{"compound": "LiRh", "space_group": "P-6m2", "experiment": "band gap = 0 eV (a metal, no gap)", "method": "r2SCAN", "computed band gap [eV]": 0.00}
{"compound": "Sc2ZrWO8", "space_group": "I-4", "method": "DD-r2SCANH with spin-orbit coupling", "computed band gap [eV]": 4.79}